Compound, Space group, System, Method, Remark, Result, experiment
HfGe2, P6222, "(0001) surface, 16.3 Å film", HSE, doubtful: it includes the strain energy of another functional's geometry, surface energy σ 1.75 J/m², -
hexagonal ZrNbRuC, "P-6m2, no. 187", -, GGA-PBEsol, -, bulk modulus K 222 GPa, -
rhombohedral PtAu2Sn3, "R-3c, no. 167", "Ge atom occupying a Sn lattice site, 1 in 12", GGA-PBEsol, -, substitution energy 0.50 eV, -
Li7TaO6, R3, -, mBJ, -, calculated largest gap near EF 5.976 eV; calculated E_gap (HOMO-LUMO) 5.976 eV, -
AgHS, C2/m, -, DFT-LDA, -, calculated largest gap near EF 0.314 eV; calculated E_gap (HOMO-LUMO) 0.314 eV, -
tetragonal manganous sulfide, "I-4m2, no. 119", -, optB86b-vdW+U, -, largest on-site spin moment 4.442 Bohr magnetons, "MnS (α, Fm-3m): ordered moment 5 μB (for Mn, 4.2 K)"
monoclinic Ba2Pd6SnSb, "C2/m, no. 12", "neutral vacancy on the Pd sublattice (site 1 of 2), 30-atom cell", GAM, -, density of states within about 0.4 eV of the Fermi energy 0.449 states/eV per atom, -
(010) triclinic LaSeO3F surface, "P-1, no. 2", 13.4 Å film, HSEsol, -, VBM depth below vacuum 6.23 eV, -
1T-platinum ditelluride, -, -, SG4, -, V/N 23.8 Å3/atom, volume 24.43 Å³/atom (diffraction)
tetragonal Li2MgCdAs2, "P-4m2, no. 115", -, rVV10, -, calculated bandgap 0.76 eV, -
orthorhombic Ni5Al, "Pmmn, no. 59", -, GGA-PBEsol, -, V/N 10.7 Å3/atom, -
C14 TaCo2, -, "Mo atom occupying a Ta lattice site, 1 in 12", r2SCAN+rVV10, -, substitution energy 0.28 eV, -
trigonal LaH6P3O12, "P3, no. 143", -, HSE, -, cell length a 6.790 angstrom; c lattice constant 6.157 angstrom, -
(100) tetragonal SnGeSi4 surface, "I-4m2, no. 119", "8.0 Å film, hydrogen-capped", optB86b-vdW, doubtful: it includes the strain energy of another functional's geometry, surface formation energy with respect to the bulk and H2 molecules 0.344 J/m², -
tetragonal Mo5Cr4, "I4/mmm, no. 139", -, GGA-PBEsol, -, C33 484.7 GPa; C44 105.3 GPa; VRH Poisson's ratio 0.301, -
Y2Pt4Al3Ge, P-4m2, "neutral Al-on-Pt antisite (site 2 of 3), 30-atom cell, from the pure elements", vdW-DF-cx, doubtful: it includes the strain energy of another functional's geometry, ΔEf 1.22 eV, -
TiMo3Ga2C2, P3m1, -, r2SCAN+SOC, -, density of states within about 0.4 eV of the Fermi energy 0.465 states/eV per atom, -
Pt5S3Se5Te2, P3m1, "O substituting for S (site 3 of 3), 1 in 9", SOGGA, doubtful: it includes the strain energy of another functional's geometry, substitution energy 0.67 eV, -
monoclinic Mg2Ge2P3Sb, "C2, no. 5", -, HSE, -, electron effective mass 0.24 m_e, -
trigonal SrRuNiO6, "P312, no. 149", -, HSE, -, total magnetic moment per atom 0.22 μ_B/atom, -
Pb2SeTe, I41/amd, "(100) surface, 12.6 Å film", r²SCAN, -, surface energy σ 0.14 J/m², -
Au5Ag6Sn, Immm, "neutral Au-on-Ag antisite (next to 4 Ag, 6 Au and 2 Sn), 36-atom cell", r²SCAN, -, density of states within about 0.4 eV of the Fermi energy 0.274 states/eV per atom, -
tetragonal Hf5RuZn4, "P4/mmm, no. 123", "Y atom occupying a Hf lattice site (site 3 of 3), 4% Y", r²SCAN, -, cell length a 3.275 angstrom; c lattice constant 16.41 angstrom; average of the 14 shortest interatomic distances from the doping site 3.079 angstrom; relative variation of the volume per atom 0.728 %, -
monoclinic Zr4Ta2C5, "C2/m, no. 12", -, BLYP, doubtful: it includes the strain energy of another functional's geometry, ΔEf -0.90 eV atom⁻¹, -
orthorhombic Fr2PtTe2, "Immm, no. 71", "neutral Fr self-interstitial, 35-atom cell, from the pure elements", PET-MAD-S 1.6 (machine-learned potential), -, ΔEf 0.92 eV, -
(010) monoclinic Rb2ZrCl4Br2 surface, "C2/m, no. 12", 10.9 Å film, r²SCAN, -, calculated minimum vertical band gap 3.616 eV, "bulk Rb2ZrCl4Br2 (alloy, Fm-3m): optical gap 3.78 eV (optical band gap)"
rhombohedral polonium, "R-3m, no. 166", "neutral C interstitial, 32-atom cell", GGA-PBEsol, -, density of states within about 0.4 eV of the Fermi energy 0.608 states/eV per atom, -
(001) orthorhombic Ti2Al surface, "Pnma, no. 62", 12.6 Å film, MS-B86bl, -, density of states within about 0.2 eV of the Fermi energy 0.873 states/eV per atom, -
cubic MgTl2MnF6, "Fm-3m, no. 225", "Cl atom occupying a F lattice site, 1 in 18", HSE, -, calculated largest gap near EF 4.169 eV; calculated E_gap (HOMO-LUMO) 4.169 eV; net spin magnetization integrated over the cell 15 Bohr magnetons; largest on-site spin moment 4.502 Bohr magnetons, -
(11-20) trigonal AuAg4In surface, "P3m1, no. 156", 7.4 Å film, GGA-PBEsol, -, calculated bandgap 0.00 eV, -
(100) tetragonal tantalum monophosphide surface, "I41md, no. 109", 9.9 Å film, GGA-PBEsol, -, surface energy σ 3.07 J/m², -
(010) orthorhombic Sr2ZrO4 surface, "Pbam, no. 55", 10.2 Å film, HSE, -, VBM depth below vacuum 5.27 eV, -